Mg2GdCu9 (P63/mmc): theory against experiment

Lattice constant a
- calculated, PBE+U: 5.048 Å
- experiment: 5.02 Å (hexagonal, ordered CeNi3-derived, 300 K, powder x-ray diffraction)

Lattice constant c
- calculated, PBE+U: 16.23 Å
- experiment: 16.21 Å (hexagonal, ordered CeNi3-derived, 300 K, powder x-ray diffraction)

Net moment
- calculated, PBE+U: 0.614 μB/atom
- calculated, DFT-r2SCAN: 0 μB/atom
- experiment: 0.5833 μB (saturation moment per atom, single crystal, in a saturating field, magnetisation isotherm)